Relaxed structures from a DFT study of interstitial Ni in BN (F-43m)

They can include metastable forms and reference structures, such as a clean host or a free molecule. Learned potentials proposed many of the starting structures, and made any amorphous part.

A periodic cell (B64N64Ni, charge +2, net moment 2 μB), relaxed in r2SCAN with forces of up to 0.33 eV/Å left:
129
Lattice="-7.2194 0 7.2194 0 7.2194 7.2194 -7.2194 7.2194 0" pbc="T T T"
B -0.006 0.007 0.009
B -1.798 1.799 0.008
B -3.587 3.588 0.039
B -5.436 5.438 0.038
B -1.799 0.006 1.801
B -3.602 1.807 1.808
B -0.006 1.8 1.801
B -5.413 3.612 1.814
B -1.805 3.604 1.808
B -7.219 5.422 1.808
B -3.611 5.414 1.814
B -5.422 7.218 1.807
N -2.706 2.708 2.707
N -4.512 4.513 2.708
N -6.318 6.317 2.707
N -8.122 8.123 2.705
B -3.588 0.039 3.588
B -5.414 1.815 3.611
B -1.805 1.807 3.605
B -7.212 3.611 3.612
B -3.61 3.611 3.612
B -0.034 3.59 3.59
B -8.99 5.436 3.59
B -5.414 5.415 3.612
B -1.812 5.415 3.611
B -7.219 7.219 3.605
B -3.61 7.211 3.611
B -5.436 8.987 3.588
N -4.512 2.709 4.511
N -6.317 4.513 4.512
N -2.707 4.513 4.512
N -8.116 6.324 4.512
N -4.511 6.317 4.511
N -9.92 8.131 4.511
N -6.323 8.115 4.511
N -8.128 9.922 4.512
B -5.437 0.039 5.437
B -7.219 1.807 5.422
B -3.611 1.815 5.415
B -8.988 3.588 5.439
B -5.414 3.611 5.415
B -1.813 3.612 5.415
B -7.211 5.414 5.415
B -3.61 5.415 5.415
B -0.035 5.438 5.438
B -8.999 7.246 5.409
B -5.413 7.211 5.415
B -1.805 7.218 5.422
B -7.244 9 5.409
B -3.585 8.986 5.438
B -10.694 5.539 5.55
B -5.544 10.705 5.552
N -6.318 2.708 6.317
N -8.114 4.512 6.324
N -4.512 4.513 6.315
N -6.317 6.317 6.316
N -2.706 6.318 6.317
N -11.733 8.131 6.323
N -8.121 8.123 6.317
N -4.511 8.114 6.324
N -9.927 9.929 6.316
N -8.129 11.734 6.323
N -9.877 6.369 6.367
N -6.366 9.877 6.367
B -5.422 1.808 7.219
B -7.218 3.604 7.219
B -3.611 3.611 7.212
B -8.998 5.408 7.247
B -5.413 5.415 7.212
B -1.806 5.422 7.219
B -10.837 7.246 7.245
B -7.216 7.217 7.216
B -3.602 7.218 7.22
B -9.027 9.029 7.216
B -5.406 8.999 7.246
B -7.245 10.838 7.246
N -8.121 2.706 8.122
N -9.919 4.512 8.129
N -6.324 4.513 8.113
N -11.732 6.325 8.128
N -8.122 6.319 8.121
N -4.512 6.325 8.114
N -13.538 8.123 8.122
N -9.925 8.123 8.12
N -6.318 8.123 8.12
N -2.704 8.122 8.122
N -11.732 9.92 8.114
N -8.121 9.927 8.121
N -4.511 9.92 8.129
N -9.92 11.732 8.114
N -6.324 11.733 8.129
N -8.122 13.539 8.122
B -5.437 3.59 8.988
B -7.245 5.409 8.998
B -3.588 5.436 8.988
B -9.028 7.217 9.028
B -5.407 7.248 8.998
B -10.836 8.998 8.998
B -7.216 9.029 9.028
B -8.998 10.837 8.999
N -11.734 11.734 9.827
N -8.128 4.513 9.92
N -9.927 6.317 9.926
N -6.37 6.371 9.874
N -11.732 8.114 9.918
N -8.122 8.123 9.924
N -4.512 8.131 9.919
N -13.537 9.926 9.925
N -9.875 9.876 9.875
N -6.317 9.929 9.926
N -8.116 11.732 9.92
N -9.926 13.539 9.925
B -5.545 5.555 10.697
B -10.701 10.684 10.704
B -7.246 7.248 10.838
B -8.997 8.997 10.839
N -8.128 6.325 11.732
N -9.919 8.113 11.732
N -6.325 8.132 11.732
N -11.725 9.827 11.728
N -8.115 9.921 11.732
N -13.632 11.734 11.733
Ni -11.732 11.734 11.725
N -9.832 11.732 11.737
N -11.736 13.638 11.728
N -8.121 8.122 13.539
N -9.925 9.924 13.539
N -13.538 13.54 13.539
N -11.732 11.731 13.633

A periodic cell (B64N64Ni, charge +1, net moment 1 μB), relaxed in r2SCAN with forces of up to 0.35 eV/Å left:
129
Lattice="-7.2194 0 7.2194 0 7.2194 7.2194 -7.2194 7.2194 0" pbc="T T T"
B -3.607 3.595 0.023
B -5.427 5.414 0.017
B -1.798 0.018 1.791
B -3.616 1.813 1.805
B -0.023 1.784 1.806
B -5.42 3.61 1.814
B -1.81 3.6 1.813
B -7.218 5.414 1.808
B -3.615 5.41 1.815
B -5.43 7.207 1.804
N -2.714 2.705 2.713
N -4.519 4.51 2.714
N -6.322 6.313 2.712
N -8.126 8.119 2.71
B -3.622 0.095 3.613
B -5.43 1.814 3.619
B -1.806 1.808 3.615
B -7.215 3.597 3.628
B -3.617 3.607 3.617
B -0.024 3.595 3.609
B -5.42 5.41 3.618
B -1.815 5.41 3.617
B -7.209 7.232 3.615
B -3.618 7.208 3.616
B -5.457 8.982 3.601
B -8.865 5.418 3.674
N -4.52 2.705 4.519
N -6.32 4.508 4.525
N -2.715 4.508 4.517
N -4.52 6.313 4.518
N -8.072 6.355 4.54
N -9.926 8.135 4.527
N -6.324 8.119 4.519
N -8.129 9.924 4.517
B -5.448 0.025 5.441
B -3.62 1.808 5.427
B -5.423 3.601 5.424
B -1.813 3.608 5.42
B -7.196 5.415 5.448
B -3.618 5.41 5.419
B -0.02 5.415 5.429
B -9.017 7.237 5.437
B -5.416 7.219 5.422
B -1.813 7.213 5.423
B -7.224 9.029 5.423
B -3.607 9.01 5.422
B -5.419 10.831 5.417
B -8.951 3.556 5.502
B -10.765 5.404 5.601
N -6.326 2.695 6.322
N -4.522 4.507 6.32
N -6.312 6.322 6.328
N -2.717 6.314 6.32
N -11.742 8.12 6.326
N -8.121 8.132 6.33
N -4.517 8.126 6.317
N -9.934 9.925 6.321
N -6.318 9.932 6.319
N -8.13 11.729 6.322
N -8.076 4.506 6.376
N -9.911 6.355 6.381
B -5.429 1.784 7.212
B -7.217 3.595 7.237
B -3.625 3.594 7.209
B -5.43 5.409 7.215
B -1.806 5.415 7.215
B -10.838 7.232 7.246
B -7.221 7.223 7.232
B -3.615 7.229 7.214
B -9.031 9.029 7.229
B -5.417 9.029 7.226
B -1.813 9.01 7.231
B -7.225 10.831 7.227
B -7.231 14.427 7.224
B -9.003 5.415 7.26
N -8.131 2.694 8.126
N -9.925 4.508 8.133
N -6.343 4.5 8.109
N -11.739 6.312 8.129
N -8.122 6.323 8.14
N -4.531 6.327 8.104
N -13.552 8.108 8.12
N -9.932 8.119 8.128
N -6.325 8.13 8.126
N -2.714 8.125 8.12
N -11.754 9.894 8.097
N -8.131 9.931 8.132
N -4.516 9.928 8.129
N -9.932 11.722 8.108
N -6.324 11.73 8.128
N -8.128 13.53 8.124
B -3.63 5.409 8.905
B -5.5 3.539 8.953
B -7.237 5.41 9.024
B -9.032 7.218 9.038
B -5.428 7.231 9.025
B -10.852 8.981 8.995
B -7.227 9.03 9.036
B -9.036 10.829 9.031
N -11.885 11.649 9.765
N -8.13 4.508 9.929
N -9.934 6.313 9.933
N -6.348 6.329 9.921
N -11.747 8.103 9.923
N -8.135 8.127 9.934
N -4.529 8.143 9.922
N -13.573 9.896 9.918
N -9.947 9.885 9.905
N -6.324 9.929 9.935
N -8.113 11.723 9.939
N -9.911 13.621 9.886
B -11.016 10.579 10.652
B -5.551 5.427 10.835
B -7.242 7.231 10.838
B -9.032 9.01 10.845
Ni -10.787 12.317 10.916
N -8.132 6.316 11.736
N -9.935 8.115 11.736
N -6.337 8.129 11.738
N -11.765 9.885 11.722
N -8.118 9.908 11.746
N -13.561 11.724 11.739
N -11.798 13.637 11.756
N -9.658 11.805 12.016
B -7.225 9.012 12.641
N -8.13 8.113 13.542
N -13.549 13.531 13.544
N -9.925 9.908 13.554
N -11.73 11.723 13.563

A periodic cell (B64N64Ni, charge +1, net moment 1 μB), relaxed in r2SCAN with forces of up to 0.40 eV/Å left:
129
Lattice="-7.2194 0 7.2194 0 7.2194 7.2194 -7.2194 7.2194 0" pbc="T T T"
B -1.799 3.596 1.796
N -6.255 6.422 2.599
N -2.704 2.696 2.695
N -4.469 4.505 2.664
N -8.122 8.124 2.685
B -5.189 5.546 3.451
B -1.805 1.801 3.599
B -3.594 3.595 3.604
Ni -6.92 5.09 3.629
B -7.22 7.291 3.597
N -4.502 2.693 4.503
N -2.697 4.499 4.496
N -8.153 6.348 4.514
N -4.47 6.325 4.496
N -9.924 8.115 4.497
N -6.304 8.12 4.497
N -8.112 9.914 4.494
N -6.237 4.454 4.95
B -3.584 5.395 5.41
B -9.029 7.22 5.409
B -5.405 7.216 5.408
B -10.817 9.006 5.396
B -7.214 9.015 5.402
B -9.015 10.812 5.396
B -5.335 3.529 5.514
B -7.191 5.388 5.607
N -6.305 2.65 6.344
N -4.455 4.496 6.348
N -9.919 6.304 6.3
N -2.698 6.307 6.298
N -11.719 8.106 6.297
N -8.114 8.109 6.3
N -4.502 8.111 6.302
N -9.917 9.909 6.295
N -6.308 9.912 6.294
N -8.114 11.717 6.293
N -8.146 4.486 6.356
N -6.294 6.343 6.36
B -7.213 3.576 7.235
B -9.03 5.401 7.222
B -5.385 5.405 7.236
B -1.808 5.397 7.186
B -10.812 7.206 7.19
B -7.21 7.223 7.223
B -3.6 7.208 7.209
B -12.623 8.997 7.213
B -9.018 9.001 7.187
B -5.407 9.013 7.203
B -10.807 10.811 7.214
B -7.217 10.802 7.182
N -8.119 2.688 8.117
N -9.918 4.498 8.104
N -6.304 4.495 8.112
N -11.71 6.309 8.083
N -8.115 6.305 8.109
N -4.496 6.309 8.118
N -13.523 8.117 8.091
N -9.917 8.105 8.096
N -6.307 8.109 8.105
N -2.701 8.111 8.108
N -11.718 9.907 8.104
N -8.123 9.896 8.081
N -4.507 9.917 8.104
N -9.928 11.712 8.09
N -6.307 11.714 8.077
N -8.123 13.532 8.078
B -12.59 7.257 8.95
B -9.07 10.776 8.947
B -7.221 12.622 8.871
B -7.21 1.797 9.005
B -10.791 5.407 8.979
B -7.21 5.401 9.011
B -3.606 5.399 9.007
B -9.015 7.203 9.001
B -5.405 7.208 9.016
B -1.8 7.213 9.006
B -10.821 9.008 9
B -7.218 8.979 8.976
B -3.604 9.015 9.013
B -12.621 10.81 9.01
B -5.409 10.817 8.997
N -8.234 11.664 9.808
N -8.114 4.499 9.91
N -9.913 6.307 9.903
N -6.308 6.303 9.91
N -11.709 8.119 9.899
N -8.117 8.1 9.902
N -4.505 8.114 9.914
N -13.527 9.911 9.908
N -9.932 9.897 9.897
N -6.315 9.873 9.881
N -11.723 11.716 9.908
N -9.932 13.534 9.903
B -7.363 10.586 10.657
B -9.013 5.401 10.812
B -10.793 7.231 10.807
B -7.211 7.2 10.812
B -3.61 7.215 10.818
B -12.617 9.019 10.808
B -9.042 8.981 10.803
B -5.404 9.002 10.824
B -14.43 10.816 10.812
B -10.828 10.809 10.807
B -12.626 12.62 10.813
B -9.103 12.633 10.815
N -8.114 6.303 11.712
N -9.918 8.109 11.714
N -6.309 8.105 11.714
N -11.721 9.914 11.712
N -8.136 9.878 11.712
N -13.527 11.717 11.712
N -9.927 11.713 11.717
N -11.724 13.523 11.714
B -7.211 5.401 12.612
B -9.014 7.203 12.617
B -10.823 9.013 12.619
B -7.203 8.994 12.627
B -12.625 10.816 12.614
B -9.022 10.816 12.626
B -10.825 12.624 12.621
B -12.622 14.425 12.617
N -8.117 8.109 13.515
N -9.919 9.911 13.519
N -11.721 11.718 13.513
N -13.527 13.524 13.513
B -7.208 7.218 14.405
B -9.017 9.011 14.427
B -10.821 10.816 14.421
B -12.615 12.625 14.401

A periodic cell (B64N64Ni), relaxed in r2SCAN with forces of up to 0.30 eV/Å left:
129
Lattice="-7.2194 0 7.2194 0 7.2194 7.2194 -7.2194 7.2194 0" pbc="T T T"
N -6.259 6.41 2.574
N -2.697 2.695 2.687
N -4.481 4.487 2.688
N -8.128 8.141 2.669
B -1.808 1.801 3.594
B -3.588 3.58 3.599
B -5.282 5.366 3.638
B -7.236 7.315 3.587
Ni -7.193 5.322 3.689
N -4.475 2.664 4.504
N -2.694 4.493 4.498
N -4.475 6.312 4.506
N -8.256 6.464 4.526
N -9.94 8.13 4.5
N -6.304 8.123 4.498
N -8.113 9.913 4.495
N -6.115 4.391 4.655
B -3.584 5.394 5.415
B -9.055 7.248 5.434
B -5.403 7.205 5.399
B -10.815 9.004 5.401
B -7.213 9.014 5.406
B -9.014 10.81 5.402
B -5.331 3.525 5.465
B -7.138 5.346 5.539
N -6.294 2.665 6.324
N -8.108 4.485 6.322
N -4.465 4.484 6.334
N -9.929 6.307 6.314
N -6.289 6.311 6.329
N -2.695 6.304 6.299
N -11.718 8.102 6.304
N -8.117 8.119 6.315
N -4.503 8.11 6.297
N -9.914 9.906 6.303
N -6.307 9.912 6.296
N -8.112 11.714 6.298
B -7.2 3.579 7.217
B -9.018 5.402 7.209
B -5.383 5.393 7.22
B -1.803 5.398 7.194
B -10.819 7.199 7.208
B -7.21 7.211 7.21
B -3.6 7.207 7.201
B -12.622 9 7.211
B -9.012 9.005 7.204
B -5.405 9.012 7.201
B -10.81 10.81 7.213
B -7.212 10.804 7.196
N -8.112 2.695 8.103
N -9.914 4.497 8.103
N -6.301 4.493 8.109
N -11.709 6.303 8.095
N -8.111 6.301 8.105
N -4.501 6.304 8.106
N -13.523 8.12 8.089
N -9.916 8.102 8.106
N -6.305 8.105 8.102
N -2.702 8.113 8.098
N -11.718 9.905 8.108
N -8.117 9.891 8.086
N -4.502 9.915 8.102
N -9.932 11.711 8.086
N -6.299 11.711 8.085
N -8.125 13.533 8.079
B -7.214 12.625 8.904
B -7.209 1.8 8.996
B -9.013 3.596 9.007
B -10.812 5.4 9.002
B -7.207 5.398 9.009
B -3.608 5.398 8.997
B -12.598 7.234 8.978
B -9.015 7.202 9.008
B -5.405 7.205 9.008
B -1.802 7.214 8.999
B -10.821 9.002 9.011
B -7.211 8.996 8.994
B -3.601 9.013 9.006
B -12.619 10.808 9.009
B -9.059 10.775 8.961
B -5.404 10.814 9.008
N -8.217 11.63 9.767
N -8.111 4.497 9.909
N -9.915 6.3 9.909
N -6.305 6.301 9.909
N -11.71 8.114 9.907
N -8.112 8.103 9.906
N -4.504 8.109 9.906
N -13.526 9.912 9.908
N -9.932 9.893 9.903
N -6.299 9.888 9.899
N -11.722 11.715 9.908
N -9.947 13.537 9.889
B -9.013 5.398 10.814
B -10.81 7.211 10.813
B -7.208 7.203 10.812
B -3.611 7.219 10.814
B -12.617 9.014 10.81
B -9.026 8.997 10.809
B -5.393 9 10.818
B -7.238 10.686 10.778
B -14.428 10.813 10.813
B -10.825 10.806 10.808
B -12.623 12.619 10.813
B -9.132 12.651 10.815
N -8.11 6.302 11.713
N -9.915 8.106 11.714
N -6.304 8.105 11.715
N -11.722 9.913 11.712
N -8.119 9.889 11.716
N -13.526 11.717 11.713
N -9.933 11.716 11.718
N -11.723 13.524 11.715
B -9.013 7.204 12.617
B -10.819 9.012 12.616
B -7.202 9.001 12.627
B -12.624 10.814 12.616
B -9.009 10.818 12.614
B -14.429 12.619 12.618
B -10.825 12.624 12.627
B -12.621 14.425 12.621
N -8.112 8.109 13.514
N -9.914 9.916 13.515
N -11.722 11.717 13.516
N -13.525 13.522 13.517
B -7.209 7.215 14.413
B -9.014 9.013 14.419
B -10.818 10.817 14.42
B -12.615 12.621 14.416

A periodic cell (B64N64Ni, charge -1, net moment 1 μB), relaxed in r2SCAN with forces of up to 0.46 eV/Å left:
129
Lattice="-7.2194 0 7.2194 0 7.2194 7.2194 -7.2194 7.2194 0" pbc="T T T"
B -3.605 5.401 1.797
N -6.357 6.394 2.581
N -8.142 8.167 2.642
N -2.703 2.706 2.684
N -4.49 4.491 2.712
B -7.269 7.292 3.548
B -1.813 1.808 3.582
B -3.591 3.58 3.607
B -5.254 5.322 3.747
Ni -7.154 5.207 3.865
N -8.306 6.484 4.366
N -4.465 2.655 4.513
N -2.689 4.494 4.504
N -4.453 6.333 4.521
N -9.945 8.133 4.492
N -6.319 8.108 4.487
N -8.115 9.912 4.49
N -5.947 4.494 4.821
B -8.988 3.608 5.386
B -3.571 5.396 5.436
B -9.035 7.218 5.382
B -5.401 7.21 5.403
B -10.81 8.995 5.399
B -7.214 9.005 5.396
B -9.011 10.805 5.403
B -5.282 3.494 5.503
B -6.964 5.24 5.63
N -6.284 2.652 6.332
N -8.077 4.475 6.337
N -9.914 6.295 6.297
N -2.688 6.315 6.3
N -11.714 8.092 6.305
N -8.111 8.099 6.292
N -4.502 8.123 6.297
N -9.904 9.895 6.304
N -6.31 9.914 6.291
N -8.113 11.717 6.294
N -4.414 4.472 6.381
N -6.265 6.328 6.363
B -7.191 3.567 7.225
B -8.999 5.401 7.202
B -5.353 5.394 7.242
B -1.804 5.403 7.192
B -10.815 7.189 7.204
B -7.205 7.208 7.208
B -3.602 7.218 7.198
B -12.618 8.988 7.216
B -9.004 8.991 7.192
B -5.408 9.02 7.201
B -10.789 10.8 7.23
B -7.217 10.807 7.192
N -8.112 2.698 8.101
N -9.917 4.502 8.103
N -6.291 4.49 8.118
N -11.72 6.296 8.101
N -8.106 6.299 8.105
N -4.496 6.314 8.111
N -13.526 8.114 8.091
N -9.916 8.093 8.102
N -6.309 8.11 8.097
N -2.71 8.128 8.086
N -11.713 9.892 8.115
N -8.121 9.892 8.076
N -4.509 9.927 8.102
N -9.929 11.709 8.087
N -6.313 11.721 8.089
N -8.139 13.545 8.061
B -7.236 12.644 8.917
B -7.217 1.805 8.991
B -9.015 3.601 9.005
B -7.204 5.4 9.01
B -3.613 5.403 8.991
B -12.633 7.206 8.998
B -9.011 7.196 9.01
B -5.408 7.215 9.007
B -1.817 7.23 8.982
B -10.826 8.992 9.016
B -7.219 9.001 9
B -3.612 9.027 9.003
B -12.615 10.803 9.012
B -9.06 10.789 8.954
B -5.414 10.824 9.025
N -8.235 11.699 9.743
N -8.11 4.499 9.908
N -9.915 6.299 9.91
N -6.305 6.305 9.907
N -11.725 8.1 9.909
N -8.114 8.092 9.903
N -4.516 8.124 9.901
N -13.526 9.912 9.908
N -9.937 9.896 9.897
N -6.309 9.888 9.881
N -11.724 11.716 9.906
N -9.976 13.549 9.858
B -7.424 10.619 10.596
B -9.013 5.401 10.815
B -10.815 7.211 10.817
B -7.213 7.205 10.81
B -3.621 7.229 10.801
B -12.626 9.004 10.811
B -9.021 8.998 10.804
B -5.404 9.022 10.816
B -14.43 10.812 10.811
B -10.825 10.809 10.805
B -12.623 12.623 10.81
B -9.134 12.681 10.782
N -8.112 6.303 11.714
N -9.924 8.108 11.71
N -6.306 8.11 11.711
N -11.727 9.914 11.709
N -8.14 9.881 11.708
N -13.528 11.718 11.709
N -9.929 11.726 11.704
N -11.725 13.528 11.708
B -9.011 7.215 12.614
B -10.819 9.02 12.613
B -7.205 9.017 12.617
B -12.626 10.815 12.614
B -14.43 12.622 12.618
B -10.821 12.622 12.616
B -12.623 14.427 12.617
N -8.113 8.119 13.509
N -9.916 9.931 13.509
N -11.725 11.722 13.512
N -13.527 13.525 13.513
B -7.214 7.22 14.405
B -9.016 9.027 14.408
B -10.823 10.824 14.418
B -12.622 12.62 14.418

A periodic cell (B64N64Ni, charge -1, net moment 1 μB), relaxed in r2SCAN with forces of up to 0.55 eV/Å left:
129
Lattice="-7.2194 0 7.2194 0 7.2194 7.2194 -7.2194 7.2194 0" pbc="T T T"
B -3.601 3.575 0.034
B -5.405 5.41 0.01
B -1.802 3.594 1.816
B -3.612 5.41 1.814
B -5.42 7.206 1.813
B -7.236 9.005 1.817
N -2.715 2.703 2.712
N -4.517 4.508 2.713
N -6.323 6.309 2.715
N -8.132 8.112 2.713
B -7.224 3.596 3.627
B -3.618 3.603 3.617
B -0.014 3.601 3.61
B -5.42 5.411 3.62
B -1.811 5.413 3.615
B -7.221 7.224 3.622
B -3.622 7.214 3.613
B -9.034 9.014 3.616
B -5.429 9.006 3.608
B -8.914 5.377 3.722
N -4.523 2.704 4.514
N -6.318 4.506 4.525
N -2.715 4.509 4.514
N -8.083 6.347 4.537
N -4.519 6.314 4.518
N -9.947 8.119 4.515
N -6.331 8.118 4.515
N -8.134 9.923 4.512
B -3.624 1.797 5.421
B -5.422 3.598 5.426
B -1.813 3.604 5.418
B -3.62 5.412 5.42
B -0.013 5.413 5.422
B -9.025 7.221 5.426
B -5.419 7.223 5.419
B -1.812 7.221 5.421
B -7.226 9.03 5.417
B -3.612 9.028 5.42
B -8.916 3.525 5.507
B -7.205 5.408 5.452
B -10.586 5.249 5.66
N -6.316 2.689 6.325
N -4.521 4.508 6.318
N -6.316 6.324 6.324
N -2.716 6.315 6.316
N -11.739 8.112 6.32
N -8.127 8.132 6.321
N -4.518 8.127 6.313
N -9.936 9.923 6.314
N -6.321 9.939 6.314
N -8.133 11.732 6.316
N -8.047 4.487 6.399
N -9.89 6.34 6.389
B -7.201 3.595 7.249
B -3.625 3.594 7.215
B -5.429 5.412 7.218
B -1.81 5.41 7.221
B -10.833 7.219 7.233
B -7.227 7.228 7.223
B -3.62 7.226 7.213
B -12.633 9.004 7.216
B -9.032 9.029 7.225
B -5.419 9.034 7.214
B -1.808 9 7.237
B -7.228 10.832 7.221
B -7.223 14.42 7.229
B -8.98 5.406 7.267
N -8.123 2.685 8.135
N -9.916 4.499 8.143
N -6.339 4.501 8.108
N -11.733 6.31 8.13
N -8.121 6.324 8.134
N -4.535 6.33 8.094
N -13.544 8.105 8.125
N -9.935 8.119 8.119
N -6.332 8.137 8.112
N -2.714 8.118 8.12
N -11.75 9.897 8.096
N -8.131 9.936 8.124
N -4.518 9.922 8.128
N -9.935 11.726 8.108
N -6.324 11.73 8.126
N -8.128 13.526 8.123
B -3.638 5.414 8.947
B -5.467 3.578 8.97
B -7.239 5.413 9.014
B -9.034 7.225 9.03
B -5.438 7.236 9.007
B -1.815 7.214 9.025
B -10.847 9.011 9.023
B -7.238 9.035 9.027
B -3.622 9.03 9.017
B -9.037 10.831 9.044
B -5.421 10.83 9.028
B -7.23 12.63 9.036
N -11.843 11.691 9.741
N -8.131 4.508 9.93
N -9.93 6.315 9.93
N -6.382 6.34 9.882
N -11.742 8.101 9.925
N -8.143 8.134 9.926
N -4.541 8.168 9.888
N -13.565 9.907 9.919
N -9.933 9.897 9.902
N -6.329 9.935 9.925
N -8.121 11.725 9.948
N -9.943 13.586 9.863
B -11.061 10.614 10.608
B -5.556 5.487 10.823
B -7.252 7.242 10.827
B -3.676 7.297 10.809
B -9.033 9.035 10.838
B -5.44 9.037 10.828
Ni -10.882 12.417 11.148
N -11.949 13.738 11.615
N -8.135 6.319 11.733
N -9.935 8.119 11.733
N -6.359 8.149 11.735
N -11.771 9.884 11.732
N -13.561 11.737 11.731
N -8.097 9.892 11.751
N -9.579 11.746 12.034
B -5.449 7.238 12.634
B -7.223 9.012 12.637
B -12.611 10.837 12.629
N -8.122 8.105 13.547
N -13.543 13.526 13.543
N -9.912 9.89 13.571
N -11.703 11.702 13.588
